First-principles data

Within GFN1-xTB (tight binding), zinc-blende AlAs (ε_[110] = +1.5%, uniaxial) is found to have a volume of 21.8 Å³ per atom. Measurements on unstrained AlAs (F-43m) find a volume of 22.67 Å³/atom (diffraction).
Within DFT (PBEsol), Mg2ScSn in P4/mmm (at 2 GPa) is found to have a volume of 20.6 Å³ per atom.
La<sub>4</sub>O in Pm-3m was studied in HSE06 hybrid DFT, where its volume equals 28.5 Å³ per atom.
Cs<sub>4</sub>Au<sub>2</sub>PBi in Amm2 was studied in rMS-RPBEl, where its volume equals 43.8 Å³ per atom.
Within HSE06 hybrid DFT, Ag<sub>2</sub>Hg<sub>2</sub>Sc<sub>2</sub>TeS<sub>5</sub> in P1 is found to have a volume of 26.3 Å³ per atom.
Within MS-PBEl, Ti<sub>2</sub>RhNi in P4/mmm is found to have a volume of 14.1 Å³ per atom.
Within PET-MAD-S 1.6+D3(BJ) (machine-learned potential), Al<sub>4</sub>Te<sub>4</sub>BrClI<sub>2</sub> in P1 is found to have a volume of 34.9 Å³ per atom.
MgZn<sub>3</sub>SeTe<sub>2</sub>S in Pm was studied in HSE06 hybrid DFT, where its volume equals 26.1 Å³ per atom.
K2PtS2 in Immm (+2% biaxial strain in the (010) plane) was studied in r2SCAN meta-GGA, where its volume equals 24.8 Å³ per atom. As measured, unstrained K2PtS2 (Immm) has a volume of 23.82 Å³/atom (diffraction).
Within PET-OMat-S (machine-learned potential), CMgMnNi2 in P4/mmm, No. 123 (remark: not the ground state) is found to have a volume of 11.2 Å³ per atom.
Within r2SCAN meta-GGA, TiIrRhGa in I-4m2 is found to have a volume of 14.2 Å³ per atom.
Within DFT (PBEsol), BaRuAs in P4/nmm is found to have a volume of 27.6 Å³ per atom.
HfGeTe in P4/nmm was studied in DFT-LDA, where its volume equals 20.3 Å³ per atom. Measurements on it find a volume of 21.22 Å³/atom (diffraction).
delafossite CuGaO<sub>2</sub> was studied in r2SCAN meta-GGA, where its volume equals 10.9 Å³ per atom. Experimentally, it has a volume of 11.32 Å³/atom (diffraction).
In4GaP3As2 in R3m (+3% uniaxial strain along [11-20]) was studied in N12, where its volume equals 25.4 Å³ per atom.
ZrHf<sub>3</sub>N<sub>4</sub> in I4/mmm was studied in PET-MAD-S 1.6 (machine-learned potential), where its volume equals 11.8 Å³ per atom.
Cu3Ag in I4/mmm was studied in r2SCAN meta-GGA, where its volume equals 12.9 Å³ per atom.
Within SevenNet-0+D3(BJ) (machine-learned potential), K<sub>2</sub>NaLuF<sub>6</sub> in I4/m is found to have a volume of 16.1 Å³ per atom.
Within HSE06 hybrid DFT, rhombohedral BaBiO<sub>3</sub> (ε_[0001] = +0.8%, uniaxial) is found to have a volume of 16.5 Å³ per atom. Measurements on unstrained BaBiO3 (R-3) find a volume of 16.52 Å³/atom (diffraction).
Within r2SCAN meta-GGA, BaSrInGaAl2 in Imm2 is found to have a volume of 28.4 Å³ per atom.
AlPS<sub>4</sub> in I-4 (under biaxial strain of +0.5% in the (001) plane) was studied in r2SCAN meta-GGA, where its volume equals 22.8 Å³ per atom. As measured, unstrained AlPS4 (P222) has a volume of 23.99 Å³/atom (diffraction).
Within r2SCAN meta-GGA, Ta<sub>2</sub>MoAu in Fm-3m is found to have a volume of 17.2 Å³ per atom.
FeS in P4/nmm (ε_[100] = +2%, uniaxial) was studied in DFT-LDA, where its volume equals 15.2 Å³ per atom. When unstrained FeS (P4/nmm) is measured, the volume is 16.98 Å³/atom (diffraction).
Ti<sub>3</sub>GaC in Cmcm (ε_[001] = -1.6%, uniaxial) was studied in HSE06 hybrid DFT, where its volume equals 13.8 Å³ per atom.
Within DFT (PBEsol), BeZn<sub>2</sub>S<sub>3</sub> in P3m1 (1 GPa) is found to have a volume of 17.3 Å³ per atom.
Within HSE12, CuCrSe<sub>2</sub> in R3m (10 GPa) is found to have a volume of 17.4 Å³ per atom. In the lab, CuCrSe2 (R3m) at ambient pressure shows a volume of 18.89 Å³/atom (diffraction).
AlB<sub>2</sub>N<sub>3</sub> in Imm2 (20 GPa) was studied in SG4, where its volume equals 6.8 Å³ per atom.
Within DFT (PBEsol), KRbGa<sub>2</sub>Te<sub>4</sub> in I422 is found to have a volume of 32.0 Å³ per atom.
Ni5GeSn in P4/mmm was studied in DFT (PBEsol), where its volume equals 12.8 Å³ per atom.
InAl<sub>3</sub>P<sub>4</sub> in Amm2 (1.5 GPa) was studied in vdW-DF3-opt2, where its volume equals 21.4 Å³ per atom.
NaLaSeS in C2/m was studied in DFT (PBEsol), where its volume equals 26.2 Å³ per atom.
Within HSE06 hybrid DFT, Zn<sub>4</sub>SnGe<sub>3</sub>N<sub>8</sub> in P1 is found to have a volume of 11.9 Å³ per atom.